Computed values

Task: estimate the DFT (PBEsol) result for PdMg (No. 123).
Answer: V/N 15.5 Å^3/atom
In the lab, PdMg (Pm-3m) shows a volume of 15.78 Å³/atom (diffraction).

Q: What does DFT (PBEsol) give for Ru2GeSi (No. 123)?
A: The lattice parameter a is 2.952 angstrom, the c lattice constant is 5.929 angstrom, the mass density is 9.734 g/cm³ and the average nearest-neighbor distance is 2.546 angstrom.

Q: What does DFT (r2SCAN) give for tr3-calcium disilicide (under 4 GPa pressure)?
A: The mean density of states in a window of roughly ±0.2 eV centred on E_F is 0.194 states/eV per atom and the mean Fermi velocity ⟨v_F⟩ is 3.992 10⁵ m/s.

Q: What does GFN1-xTB (tight binding) give for zinc-blende beryllium telluride (biaxially strained by +0.8% in the (001) plane)?
A: The V/N is 21.6 Å^3/atom.

Task: estimate the DFT (PBEsol) result for TaNbC (P3m1).
Answer: ⟨ρλ⟩ (orientational average) 26.92 10⁻¹⁶ Ω m², ρλ perpendicular to the c-axis 28.35 10⁻¹⁶ Ω m², out-of-plane (c-axis) ρλ product 24.47 10⁻¹⁶ Ω m², polycrystalline Poisson's ratio ν (Hill average) 0.288, aggregate compressional wave velocity V_P 6.041 km/s and shear sound speed (polycrystalline) 3.298 km/s

Q: What does DFT (PBEsol) give for hexagonal magnesium diboride?
A: The mean density of states in a window of roughly ±0.2 eV centred on E_F is 0.233 states/eV per atom, the mean Fermi velocity ⟨v_F⟩ is 8.458 10⁵ m/s, the shear modulus (VRH average) is 125.0 GPa, the isotropic Young's modulus in the Voigt–Reuss–Hill (VRH) scheme is 294.8 GPa, the elastic stiffness coefficient c11 is 435.6 GPa and the elastic stiffness coefficient c12 is 56.03 GPa.
In experiments on it, the shear modulus is 115.6 GPa (polycrystal, 295 K, resonant ultrasound spectroscopy) and the Young's modulus is 272.5 GPa (ceramic, resonant ultrasound spectroscopy).

Q: What does PET-OMAD-S (machine-learned potential) give for omeiite (OsAs2) (No. 58) (remark: without LO-TO splitting)?
A: The highest-frequency Γ mode without LO–TO splitting is 313 1/cm.

Q: What does DFT (PBEsol) give for TiSiC2 (No. 115)?
A: The V/N is 11.6 Å^3/atom.

Q: What does DFT-LDA give for palladium silicide (No. 225)?
A: The V/N is 14.7 Å^3/atom.
When Pd2Si (P-62m) is measured, the volume is 13.94 Å³/atom (diffraction).

Task: estimate the DFT (PBEsol) result for InAl2P3 (No. 156).
Answer: effective mass of electrons 0.34 mₑ

Task: estimate the MS2 result for rock-salt lead telluride.
Answer: V/N 33.6 Å^3/atom
When it is measured, the volume is 33.60 Å³/atom (diffraction).

Q: What does r²SCAN+D3(BJ) give for B2 cesium bromide (under 8 GPa pressure)?
A: The calculated band gap E_g is 4.87 eV.
In experiments on CsBr (Pm-3m) at ambient pressure, the band gap is 7.3 eV.